1. alpha-silicon nitride (P31c): GAM average electronic part of the relative permittivity 4.107, orientationally averaged refractive index in the long-wavelength limit 2.027, signed birefringence (nε − nω) -0.013; vs expt.: refractive index = 2.1 (α, single crystal); Si3N4 (P63/m): electronic permittivity = 4
2. MgAlBF8 (Cm): r2SCAN+D3(BJ) average electronic part of the relative permittivity 1.783, orientationally averaged refractive index in the long-wavelength limit 1.335
3. silver zinc vanadium oxide (AgZnVO4) (I-4): r²SCAN average electronic part of the relative permittivity 3.901, orientationally averaged refractive index in the long-wavelength limit 1.975, signed birefringence (nε − nω) 0.095
4. CsBrCl2 (P63/mmc): r²SCAN average electronic part of the relative permittivity 2.290, orientationally averaged refractive index in the long-wavelength limit 1.513, signed birefringence (nε − nω) 0.407
5. mercury phosphide (HgP2) (Pna2_1): GGA-PBEsol average electronic part of the relative permittivity 13.23, orientationally averaged refractive index in the long-wavelength limit 3.637
6. ordered Cd0.5Zn0.5S0.75Se0.25 (Cmm2), +1.2% [010] uniaxial strain: GGA-PBEsol (remark: doubtful) average electronic part of the relative permittivity 6.645, orientationally averaged refractive index in the long-wavelength limit 2.578
7. YSeF (C2/m): r²SCAN average electronic part of the relative permittivity 5.007, orientationally averaged refractive index in the long-wavelength limit 2.237
8. Cd4SiGeO8 (F-43m), on the lattice of Zn4SiGeO8: r2SCAN+D3(BJ) average electronic part of the relative permittivity 3.849, orientationally averaged refractive index in the long-wavelength limit 1.962, signed birefringence (nε − nω) 0.000
9. alpha-cristobalite GeO2 (P41212): GGA-PBEsol average electronic part of the relative permittivity 2.986, orientationally averaged refractive index in the long-wavelength limit 1.728, signed birefringence (nε − nω) -0.007; vs expt.: GeO2 (P42/mnm): electronic permittivity = 4.1 (in the basal plane); GeO2 (hexagonal, P3121): size of the birefringence = 0.04; GeO2 (quartz, P3121): refractive index = 1.735
10. ordered Ba0.5Sr0.5SeO4 (P-3m1): GGA-PBEsol average electronic part of the relative permittivity 2.693, orientationally averaged refractive index in the long-wavelength limit 1.641, signed birefringence (nε − nω) -0.040
11. FrTl2NbSe2S2 (Fmm2): r²SCAN average electronic part of the relative permittivity 5.656, orientationally averaged refractive index in the long-wavelength limit 2.378
12. RbCuTe (P63/mmc): GGA-PBEsol (remark: doubtful) average electronic part of the relative permittivity 8.975, lattice thermal conductivity (κxx + κyy + κzz)/3 at 300 K 2.558 W/m-K, lattice contribution to the thermal conductivity normal to the c axis at 300 K 3.204 W/m-K, κL along the c axis at 300 K 1.267 W/m-K, average lattice thermal conductivity of the isotopically pure crystal at 300 K 2.590 W/m-K, orientationally averaged refractive index in the long-wavelength limit 2.996